Computed values

Pt7Sb (space group Fm-3m) was studied in LDA, where its N(E) within ~0.2 eV of EF equals 1.127 states/eV per atom. Y₂PbSi (space group Amm2, #38) (with the lattice vectors of Y₂SiGe) was studied in optB86b-vdW, where its N(E) within ~0.2 eV of EF equals 0.456 states/eV per atom and its mean Fermi speed equals 4.883 10⁵ m/s. Within r2SCAN, Pd₄In (space group Imma, #74) (with the lattice vectors of Au₄In) is found to have a N(E) within ~0.2 eV of EF of 0.875 states/eV per atom. CoPtNiSi₃ (space group Pmm2, #25) was studied in optB88-vdW, where its N(E) within ~0.2 eV of EF equals 0.543 states/eV per atom. L12 Fe₃Ga was studied in LDA, where its N(E) within ~0.2 eV of EF equals 0.652 states/eV per atom, its mean Fermi speed equals 2.475 10⁵ m/s, its electron spin polarization in an energy window around EF equals -0.46 % and its largest atomic spin magnetic moment equals 2.287 μB. In experiments on Fe3Ga (Fm-3m), the ordered moment is 2.18 μB (for Fe, 298 K, site D). Within HSE06, MoAlO2 (space group R-3m) is found to have a N(E) within ~0.2 eV of EF of 0.184 states/eV per atom and a mean Fermi speed of 8.700 10⁵ m/s. CrPt₇ (space group Fm3̄m, #225) was studied in vdW-DF2, where its N(E) within ~0.2 eV of EF equals 1.535 states/eV per atom and its largest atomic spin magnetic moment equals 3.141 μB. ordered ScAs₀.₅Sb₀.₅ (space group R3̄m, #166) was studied in r2SCAN, where its N(E) within ~0.2 eV of EF equals 0.151 states/eV per atom and its mean Fermi speed equals 6.665 10⁵ m/s. tin monosulfide (space group P6̄m2, #187) was studied in vdW-DF-cx, where its N(E) within ~0.2 eV of EF equals 0.253 states/eV per atom, its mean Fermi speed equals 6.577 10⁵ m/s, its GH equals 16.59 GPa, its Young's modulus E in the Hill approximation equals 44.96 GPa, its elastic tensor component C11 equals 54.07 GPa and its elastic tensor component C12 equals 38.18 GPa. As measured, SnS (Pnma) has a shear modulus of 23.11 GPa (polycrystal, 97% dense, ultrasonic speeds) and a Young's modulus of 39.6 GPa (ultrasonic pulse echo). Within r2SCAN, Ti₃Mo₅ (space group Imm2, #44) is found to have a N(E) within ~0.2 eV of EF of 1.089 states/eV per atom. Ti₆Ge₂Pt (space group P6̄2m, #189) (with the lattice vectors of Ti₆Ge₂Si) was studied in r2SCAN-L, where its N(E) within ~0.2 eV of EF equals 1.286 states/eV per atom. Nb₅Mo₃ (space group P4/mmm, #123) was studied in r2SCAN, where its N(E) within ~0.2 eV of EF equals 0.816 states/eV per atom. Within WC, Cr2Ru (space group Fd-3m) is found to have a N(E) within ~0.2 eV of EF of 0.773 states/eV per atom. Within HSE06, ordered MnAl₀.₅In₀.₅ (space group P4/mmm, #123) is found to have a N(E) within ~0.2 eV of EF of 0.341 states/eV per atom, an electron spin polarization in an energy window around EF of -10.39 % and a largest atomic spin magnetic moment of 4.355 μB. Within r2SCAN, NbWO4 (space group Cmmm) is found to have a N(E) within ~0.2 eV of EF of 0.478 states/eV per atom. Pb₃ZnSe₂Te₂ (space group Pmm2, #25) (with the lattice vectors of Hg₃ZnSe₂Te₂) was studied in r2SCAN, where its N(E) within ~0.2 eV of EF equals 0.330 states/eV per atom. AuCuZn₂ (space group Pmmn, #59) was studied in LDA, where its N(E) within ~0.2 eV of EF equals 0.277 states/eV per atom. Within PBEsol, ordered Sc₂S₀.₅Se₂.₅ (space group C2/m, #12) is found to have a N(E) within ~0.2 eV of EF of 0.155 states/eV per atom. Within r2SCAN, Nb₄GaC₂As (space group P6̄m2, #187) is found to have a N(E) within ~0.2 eV of EF of 0.330 states/eV per atom. Ru₈Si (space group I4/mmm, #139) ([110] axis strained uniaxially by -1.2%) was studied in r2SCAN, where its N(E) within ~0.2 eV of EF equals 0.879 states/eV per atom, its strain energy equals 1.905 meV atom⁻¹ and its uniaxial stress (+ tensile, − compressive) equals -3.824 GPa. Within LDA, TiV₂S₆ (space group P3̄1m, #162) is found to have a N(E) within ~0.2 eV of EF of 0.681 states/eV per atom, an electron spin polarization in an energy window around EF of 14.82 % and a largest atomic spin magnetic moment of 0.460 μB. Within MS-PBEl, MgSn3C (space group Pm-3m) is found to have a N(E) within ~0.2 eV of EF of 0.593 states/eV per atom. Within HSE06, Pd3Al (space group Pm-3m) is found to have a N(E) within ~0.2 eV of EF of 0.488 states/eV per atom and a mean Fermi speed of 5.554 10⁵ m/s. Sc₄RuCu₂Zn (space group R3̄m, #166) was studied in r2SCAN, where its N(E) within ~0.2 eV of EF equals 0.633 states/eV per atom. Sc₃Ni₂Ag (space group P4/mmm, #123) (+2.4% biaxial strain parallel to (100)) was studied in OFR2, where its N(E) within ~0.2 eV of EF equals 0.743 states/eV per atom. Within WC, body-centered cubic molybdenum ([001] axis strained uniaxially by -2.4%) is found to have a N(E) within ~0.2 eV of EF of 0.636 states/eV per atom and a mean Fermi speed of 7.876 10⁵ m/s. Si7C3 (space group Cm) was studied in mTASK, where its N(E) within ~0.2 eV of EF equals 0.096 states/eV per atom. W₂RuPt (space group P4/mmm, #123) was studied in HSE06 (remark: doubtful), where its N(E) within ~0.2 eV of EF equals 0.344 states/eV per atom. Mn₂Rh₃Ge (space group P3̄m1, #164) (under 6 GPa pressure) was studied in LDA, where its N(E) within ~0.2 eV of EF equals 0.378 states/eV per atom, its electron spin polarization in an energy window around EF equals 26.18 % and its largest atomic spin magnetic moment equals 3.456 μB. Mn₃Si₂ (space group R3̄m, #166) was studied in AM05, where its N(E) within ~0.2 eV of EF equals 1.011 states/eV per atom, its electron spin polarization in an energy window around EF equals 51.18 % and its largest atomic spin magnetic moment equals 0.908 μB. Within PBEsol, TiMnCo₆ (space group P4/mmm, #123) is found to have a N(E) within ~0.2 eV of EF of 1.216 states/eV per atom and a largest atomic spin magnetic moment of 1.630 μB. Sc₃IrCu₂Al₃ (space group P6̄2m, #189) was studied in PBEsol, where its N(E) within ~0.2 eV of EF equals 0.946 states/eV per atom.